Computed values

Task: estimate the GGA-PBEsol result for Cr<sub>4</sub>AlSnC<sub>2</sub> (P-6m2).
Answer: volume 11.6 A^3/atom

Task: estimate the revPBE result for cubic stannous telluride (+2% biaxial strain in the (110) plane).
Answer: volume 34.6 A^3/atom
Measurements on unstrained SnTe (Fm-3m) find a volume of 31.55 Å³/atom (diffraction).